Simulation summary

| Formula | Space group | Case | experimental value | Functional | Remark | Result |
|---|---|---|---|---|---|---|
| monoclinic ZnCdMg2O4 | No. 6 | (001)-plane biaxial strain: +0.8% | - | AM05 | - | volume per atom 13.1 A^3/atom |
| monoclinic SnGe2Si3N8 | No. 6 | under 15 GPa pressure | - | PBEsol | without LO-TO splitting | maximum zone-center phonon frequency (no LO-TO splitting) 1041 cm^-1 |
| Ti2GaSi | P63/mmc | - | - | PBE | - | volume per atom 17.4 A^3/atom |
| Fe7Ni | P4/mmm | +3% shear strain between [110] and [001] | - | PBE | - | average DOS within approximately ±0.2 eV of the Fermi level 1.083 states/eV per atom; spin polarisation of the electronic states near the Fermi level -18.09 %; maximum atom-resolved spin moment 2.683 μ_B; E_strained − E_unstrained 2.627 meV/atom; shear stress 2.525 GPa |
| orthorhombic TiNbSrBaO6 | No. 47 | - | - | LAK | doubtful: it includes the strain energy of another functional's geometry | formation energy from the elements -3.26 eV atom⁻¹ |
| hexagonal NbScSe4 | No. 187 | - | - | LDA | - | volume per atom 21.5 A^3/atom |
| orthorhombic Na2SiO3 | No. 36 | (010)-plane biaxial strain: +2.4% | - | PBEsol | - | calculated band gap 3.76 eV |
| tetragonal Mn2Ba2OSe2F2 | No. 139 | ↑↓↑↓ spin stacking of (101) planes | - | HSEsol | - | calculated direct gap Eg,dir 2.949 eV; maximum atom-resolved spin moment 4.454 μ_B |
| rhombohedral Zr3Ge3N8 | No. 146 | - | - | PBE | - | calculated band gap 2.08 eV |
| tetragonal Mn3MgSe4 | No. 115 | - | - | PBEsol | - | crystal density 4.396 g cm⁻³; average nearest-neighbor distance ⟨dNN⟩ 2.482 Å; lattice parameter along the a axis 4.063 Å; unit cell dimension c 11.55 Å; ⟨dNN⟩ (Se site, 4-fold coordination) 2.493 Å |
| cubic FeMn | No. 221 | - | - | PBE | - | average DOS within approximately ±0.2 eV of the Fermi level 1.189 states/eV per atom; average vF 2.969 10⁵ m/s; spin polarisation of the electronic states near the Fermi level 50.56 %; modulus of rigidity (Hill average) 96.48 GPa; polycrystalline Young's modulus (Hill) 253.3 GPa; stiffness matrix element C11 287.5 GPa |
| IrTe2 | P-3m1 | - | IrTe2 (C2): volume = 23.77 Å³/atom (100 K, diffraction) | optB88-vdW | - | volume per atom 26.3 A^3/atom |
| hexagonal SnO2 | No. 180 | - | SnO2 (P42/mnm): formation enthalpy = -580.9 kJ/mol (298 K, Barin thermochemical tables) | r²SCAN | doubtful: it includes the strain energy of another functional's geometry | formation energy from the elements -1.41 eV atom⁻¹ |
| V2Se3Te | Pmn21 | on the lattice of Mo2Se3Te | - | PBE+D3(BJ) | - | average DOS within approximately ±0.4 eV of the Fermi level 0.529 states/eV per atom; spin polarisation of the electronic states near the Fermi level -17.39 %; maximum atom-resolved spin moment 0.856 μ_B |
| tetragonal CaBaF2Cl2 | No. 99 | - | - | SevenNet-0 (machine-learned potential) | without LO-TO splitting | maximum zone-center phonon frequency (no LO-TO splitting) 290 cm^-1 |
| 3C-SiC | - | - | electron mass = 0.31 m_e (zincblende) | PBEsol | - | CBM effective mass 0.29 m0 |